First-principles data

TiNb<sub>3</sub>S<sub>4</sub>Se<sub>4</sub> (No. 156), external pressure of 1.5 GPa by r2SCAN+D3(BJ) → relative change in volume ΔV/V<sub>0</sub> -3.298 %
CoNi<sub>2</sub>InSb (No. 187), -1.5% [1-100] uniaxial strain by MACE-MPA-0 (machine-learned potential) → energy relative to the unstrained structure 1.447 meV/atom, uniaxial stress (tension positive) -2.023 GPa
In<sub>3</sub>PAs<sub>2</sub> (No. 44), -1.6% isotropic strain within the (001) plane by DFT-HSE06 → calculated energy gap 0.71 eV; vs observed: unstrained In3PAs2 (alloy, F-43m): band gap = 0.7 eV (0 K, transmission edge and photoluminescence)
BaYLiS<sub>3</sub> (No. 11) by MACE-MPA-0 (machine-learned potential) → bulk modulus K 46 GPa
L21 FeCo<sub>2</sub>Ga by PET-OMat-S (machine-learned potential) → volume 11.7 Å³ per atom; vs observed: volume = 11.80 Å³/atom (diffraction)
In<sub>7</sub>NP<sub>6</sub> (No. 160) by DFT-r2SCAN → formation energy -0.25 eV atom⁻¹
caesium silver bismuth chloride double perovskite (No. 225), -0.75% isotropic strain within the (001) plane by SevenNet-0 (machine-learned potential) → energy relative to the unstrained structure 0.243 meV/atom, average in-plane normal stress (+ tensile, − compressive) -0.165 GPa
K<sub>2</sub>MgZrSe<sub>3</sub>S (No. 6) by DFT-PBEsol → volume 24.8 Å³ per atom
ordered In<sub>0.5</sub>Al<sub>0.5</sub>Te (No. 122) by DFT-PBEsol → m<sub>h</sub>* (harmonic average over directions) 0.590 mₑ
SrCd<sub>2</sub>InGe (No. 107) by DFT-r2SCAN → formation energy -0.39 eV atom⁻¹
PdNi<sub>3</sub>GeSi<sub>3</sub> (No. 146), uniaxial strain ∥ [11-20]: +2%, transverse dimensions constant by SevenNet-0 (machine-learned potential) → energy relative to the unstrained structure 2.741 meV/atom, uniaxial stress (tension positive) 3.376 GPa
AlW<sub>4</sub>Mo<sub>5</sub> (No. 123) by MS-PBEl → reflectance at 589 nm 63.41 %, refractive index n (λ = 589 nm) 3.582, k (589 nm) 4.263, refractive index n (λ = 193 nm) 1.183, k (193 nm) 3.196
Ba₂RuHgN (P4/mmm, tetragonal) by DFT-PBEsol → formation energy -0.47 eV atom⁻¹
HfZr2Se6 (P-31c) by PET-OMat-S+D3(BJ) (machine-learned potential) → bulk modulus K 41 GPa
AgAu<sub>5</sub>In<sub>4</sub>Sb<sub>4</sub> (No. 2), +1.5% isotropic strain within the (100) plane by DFT-r2SCAN → longest In–neighbour distance in the first coordination sphere 2.943 angstrom, out-of-plane strain ε<sub>⊥</sub> for the (100) orientation -1.564 %
orthorhombic iron disilicide by TM → volume 12.1 Å³ per atom; vs observed: volume = 12.54 Å³/atom (diffraction)